Computed values

Within optB86b-vdW+SOC, tetragonal Pt4NiAg (space group P4/mmm, tetragonal) (ferromagnetic order) is found to have a net magnetization of 0.19 Bohr magnetons per atom. tetragonal W2Co3Al (space group P4/mmm, tetragonal) (in the Ti2Co3Al lattice) was studied in TPSS, where its net magnetization equals 0.77 Bohr magnetons per atom. Within r²SCAN, hexagonal NbCo2 (space group P63/mmc, hexagonal) (-0.5% axial strain in the [0001] direction) is found to have a net magnetization of 0.90 Bohr magnetons per atom. C4H10Br2CuN10 (space group P-1) (at 8 GPa) was studied in LDA, where its net magnetization equals 0.04 Bohr magnetons per atom. rhombohedral NiCo2TiO6 (space group R3, rhombohedral) was studied in r²SCAN, where its net magnetization equals 0.20 Bohr magnetons per atom. Within AM05, USAs (space group P4/nmm) is found to have a net magnetization of 0.73 Bohr magnetons per atom. In experiments on it, the saturation moment per atom is 0.39 μB (4.2 K, spontaneous moment from easy-axis magnetisation). Within r²SCAN, tetragonal FeCo5Cd2 (space group I4/mmm, tetragonal) is found to have a net magnetization of 1.40 Bohr magnetons per atom. Within PBEsol, cubic NiLu2S4 (space group Fd-3m, cubic) (remark: not the ground state) is found to have a net magnetization of 0.25 Bohr magnetons per atom. Within PBEsol, trigonal CoCu (space group P3m1, trigonal) (under 2 GPa) is found to have a net magnetization of 0.77 Bohr magnetons per atom. tetragonal V2CrIr9 (space group P4/mmm, tetragonal) was studied in HSEsol, where its net magnetization equals 0.16 Bohr magnetons per atom. rhombohedral FeIn2SnO6 (space group R-3, rhombohedral) ((0001)-layered antiferromagnetic order) was studied in r²SCAN (remark: doubtful: the cell isn't fully relaxed), where its net magnetization equals 0.00 Bohr magnetons per atom. monoclinic FeIr4 (space group C2/m, monoclinic) (-2% (001) biaxial strain) was studied in r²SCAN, where its net magnetization equals 0.00 Bohr magnetons per atom. trigonal Fe2Pt (space group P-3m1, trigonal) (under 20 GPa) was studied in r²SCAN-L, where its net magnetization equals 2.03 Bohr magnetons per atom. Within BEEF-vdW, tetragonal CoPt3 (space group P4/nmm, tetragonal) is found to have a net magnetization of 0.59 Bohr magnetons per atom. Experimentally, Co0.25Pt0.75 (Pm-3m) has a saturation moment per atom of 0.61 μB. tetragonal CrSn3 (space group I4/mmm, tetragonal) was studied in PBEsol, where its net magnetization equals 1.00 Bohr magnetons per atom. tetragonal YFeB (space group P4/nmm, tetragonal) was studied in r²SCAN+rVV10 (remark: doubtful: it relaxed to a cell whose proportions differ from the given one's by over 8%), where its net magnetization equals 0.54 Bohr magnetons per atom.